According to r2SCAN meta-GGA, K2Na2Sm4Nb2O13 (C2/c) has a compression modulus of 92 GPa.
According to r2SCAN+U, Ca3BiMn4O12 (Pm) has a compression modulus of 179 GPa.
At the r2SCAN meta-GGA level, monoclinic NiPtZn (Cm, #8) shows a compression modulus of 196 GPa.
According to r2SCAN meta-GGA, rhombohedral SrGe7P12 (R-3, #148) has a compression modulus of 49 GPa.
At the r2SCAN meta-GGA level, tetragonal ScHf4N4 (I4/m, #87) shows a compression modulus of 222 GPa.
At the r2SCAN meta-GGA level, ScZr2Ir (Immm) shows a compression modulus of 105 GPa.
At the r2SCAN meta-GGA level, V4WMo (F-43m) shows a compression modulus of 237 GPa.
At the r2SCAN meta-GGA level, hexagonal LuAlO3 (P63/mmc, #194) shows a compression modulus of 200 GPa.
According to r2SCAN meta-GGA, monoclinic Fe2RhPt6 (C2/m, #12) has a compression modulus of 242 GPa.
At the r2SCAN+rVV10 level, monoclinic MoTe2 (C2/m, #12) shows a compression modulus of 38 GPa. When MoTe2 (P63/mmc) is measured, the bulk modulus is 39.41 GPa (powder, synchrotron X-ray diffraction in a diamond anvil cell).
At the r2SCAN meta-GGA level, monoclinic Ca2Ru2Si2C (C2/m, #12) shows a compression modulus of 97 GPa.
According to r2SCAN meta-GGA, orthorhombic HfCoZn (Cmcm, #63) has a compression modulus of 162 GPa.
According to r2SCAN+U, trigonal Ba3NiRuSbO9 (P-3m1, #164) has a compression modulus of 120 GPa.
According to r2SCAN meta-GGA, orthorhombic Rb2Zn3S4 (Ibam, #72) has a compression modulus of 33 GPa.
At the r2SCAN meta-GGA level, Ba2BiV3O11 (P21/c) shows a compression modulus of 63 GPa.
At the r2SCAN meta-GGA level, orthorhombic LaAu4Al (Cmmm, #65) shows a compression modulus of 116 GPa.